DFT results

Experimentally, AgInTe2 (I-42d) has a bulk modulus of 34.01 GPa (powder). When tetragonal silver indium ditelluride (P-4m2) is calculated with r2SCAN, the compression modulus is 42 GPa.
When MgZnSi2O6 (R3) is calculated with MACE-MPA-0 (machine-learned potential), the compression modulus is 179 GPa.
We ran MEAM (force field) on Co3Pd (Imm2) and found that its compression modulus is 275 GPa.
When cubic perovskite caesium cadmium chloride is calculated with PET-MAD-S 1.6 (machine-learned potential), the compression modulus is 34 GPa.
We ran PBEsol on trigonal cadmium germanium nitride (P3m1) and found that its compression modulus is 129 GPa.
When FeRu3 (P63/mmc) is calculated with PET-OMat-S (machine-learned potential), the compression modulus is 263 GPa.
We ran PET-OMAD-S (machine-learned potential) on orthorhombic ZrTi2N3 (Immm) and found that its compression modulus is 258 GPa.
When monoclinic Mo3SeS5 (Cm) is calculated with GFN1-xTB (tight binding) (remark: doubtful: it relaxed to a cell whose proportions differ from the given one's by over 8%), the compression modulus is 52 GPa.
We ran SevenNet-l3i5 (machine-learned potential) on monoclinic sodium cuprate(III) (C2/m) and found that its compression modulus is 64 GPa.
When monoclinic MgCdZnO3 (Cm) is calculated with SevenNet-0 (machine-learned potential), the compression modulus is 112 GPa.
We ran MACE-MPA-0 (machine-learned potential) on orthorhombic Hf5ScFeSb2 (Amm2) and found that its compression modulus is 107 GPa.
When AlGa3P4 (P-43m) is calculated with PBEsol, the compression modulus is 85 GPa.
When In6AlGaN8 (Pm) is calculated with GFN1-xTB (tight binding), the compression modulus is 81 GPa.
We ran PET-OMat-S (machine-learned potential) on Zn5S4Se (R3m) and found that its compression modulus is 66 GPa.
We ran MACE-MPA-0 (machine-learned potential) on orthorhombic WNb2VO8 (Pmmm) (remark: doubtful: it relaxed to a cell whose proportions differ from the given one's by over 8%) and found that its compression modulus is 158 GPa.
We ran PET-OMAD-S (machine-learned potential) on rhombohedral Hf5CN4 (R-3m) and found that its compression modulus is 258 GPa.